DFT results

When undoped PbWO4 (I41/a) is measured, the optical gap is 4.2 eV (room-temperature reflectance maximum). Within DFT (PBEsol), tellurium on the tungsten site (Te_W) in PbWO4 (space group P2_13, no. 198) (1/4 substitution) is found to have a theoretical widest DOS gap near the Fermi level EF of 2.483 eV and a theoretical HOMO-LUMO gap of 2.483 eV.

Cobalt on the nickel site (Co_Ni) in Ni2NbSi2 (space group I4/mmm, no. 139) (1/10 substitution) was studied in HSE06 hybrid DFT, where its electronic DOS in a window of about ±0.4 eV centered on the Fermi energy equals 0.278 states/eV per atom, its DOS spin polarization near EF equals -7.79 %, its total magnetization of the cell equals 3.011 Bohr magnetons and its highest spin moment of any atom equals 1.509 Bohr magnetons.

Within rVV10, a 2D sheet of Co3IrTe8 (space group C2/m, no. 12) (2-layer stack) is found to have a workfunction of 4.95 eV.

In the lab, undoped ZnSe0.5Te0.5 (alloy, F-43m) shows a band gap of 2.3 eV. As substituting for Se (site 1 of 2) in Zn2SeTe (space group P1) (1 in 8) was studied in DFT (PBEsol), where its theoretical widest DOS gap near the Fermi level EF equals 0.998 eV and its theoretical HOMO-LUMO gap equals 0.000 eV.

BiInRb2BrCl5 (space group P1, no. 1) was studied in DFT (PBEsol), where its electron band mass equals 0.43 m_0.

Pb substituting for In (site 1 of 2) in Cu15In4 (space group P4/mmm) (12.5% Pb) was studied in r2SCAN meta-GGA, where its lattice parameter a equals 3.864 Å, its lattice parameter c equals 17.70 Å, its mean dopant-site bond length (CN = 12) equals 2.745 Å and its change in average atomic volume equals 0.926 %.

The neutral titanium vacancy (V_Ti) (site 2 of 3) in Ti5Se8 (space group C2/m, no. 12) (supercell of 26 atoms, under selenium-rich conditions) was studied in r2SCAN meta-GGA, where its defect formation energy equals -0.19 eV.

A sheet of CuAsF5 (space group C2/c) (2 layers) was studied in DFT-LDA (remark: not the ground state), where its magnetic moment per atom equals 0.00 μB per atom.

Neutral hafnium on the titanium site (Hf_Ti) (next to 4 C and 2 N) in HfTiCN (space group Pmm2, no. 25) (32-atom supercell, referenced to the pure elements) was studied in r2SCAN+SOC (remark: doubtful: it includes the strain energy of another functional's geometry), where its defect formation energy equals -0.20 eV.

The neutral germanium vacancy (V_Ge) (site 2 of 2) in ordered Rb1.5K0.5ZnGe (space group Pm, no. 6) (cell size N_atoms = 32) was studied in r2SCAN meta-GGA, where its highest spin moment of any atom equals 0.039 Bohr magnetons.

K2SiP2 (space group Ibam, no. 72) was studied in DFT (PBEsol), where its E_f equals -0.50 eV/atom.

Within DFT (PBEsol), InAg2Mg8 (space group Imm2, no. 44) is found to have an electronic DOS in a window of about ±0.4 eV centered on the Fermi energy of 0.341 states/eV per atom.